First-principles data

crystal & space group & case & observed & method & result \\
\hline
Se & No. 152 & - & smallest direct gap = 1.95 eV (at an unstated temperature) & HSE06 & calculated minimum vertical band gap 1.136 eV \\
RuSi & No. 194 & started as wurtzite & - & LDA & structural energy difference relative to the P213 form 701.8 meV atom⁻¹ \\